* SnGe2STe2 (space group Cm, monoclinic), uniaxial strain ∥ [010]: +2%, transverse dimensions constant: HSE06@PBE computed Eg (direct) 0.963 eV
* NdMn2Si2 (space group I4/mmm), +1% uniaxial strain along [001]: PET-OMat-S (machine-learned potential) strain energy 0.698 meV/atom, uniaxial stress (tension positive) 1.294 GPa
* NiGaAs (space group F-43m): PBE lowest zone-center optical phonon frequency (negative if imaginary) 161.2 cm^-1
* Cs2BaSnBr5Cl (space group Amm2, orthorhombic): PBEsol (remark: doubtful) conduction-band effective mass 0.31 m0
* Zr4S7Se (space group R3m, rhombohedral): PBEsol (remark: doubtful: the gap is so narrow that the bands may be inverted) conduction-band effective mass 0.25 m0
* Y2InAs3 (space group P-6m2, hexagonal): PET-MAD-S 1.6 (machine-learned potential) single-crystal elastic constant C11 124.2 GPa, single-crystal elastic constant C12 45.68 GPa, single-crystal elastic constant C13 37.02 GPa, single-crystal elastic constant C33 152.2 GPa, single-crystal elastic constant C44 -132.6 GPa
* WSeS, isolated sheet: PBEsol mean nearest-neighbour (NN) spacing 2.443 Å, thickness d from the bottommost to the topmost atom 3.243 Å, a-axis length 3.207 Å, average W-site bond length (6 nearest neighbors) 2.462 Å
* 2H-CrSe2: r2SCAN+rVV10 computed Eg (direct) 0.749 eV [expt.: CrSe2 (1H (trigonal prismatic) monolayer, P63/mmc): band gap = 0.75 eV (monolayer, film, nanostructure, scanning tunneling spectroscopy)]
* InBr, isolated sheet: PBE mean in-plane stiffness (2D Young's modulus) 11.93 N/m
* Ba3GaPO7 (space group P63mc, hexagonal): PBE hole effective mass mh* harmonically averaged over directions 5.947 m0
* TaNbV2O10 (space group Pm, monoclinic): PBE a-axis length 5.505 Å, b-axis length 3.453 Å, c-axis length 11.87 Å, calculated density 3.943 g cm⁻³, mean nearest-neighbour (NN) spacing 1.788 Å, β (conventional cell) 90.05 °
* HfTiS4 (space group P21/m, monoclinic): r2SCAN (remark: doubtful) hole effective mass mh* harmonically averaged over directions 0.653 m0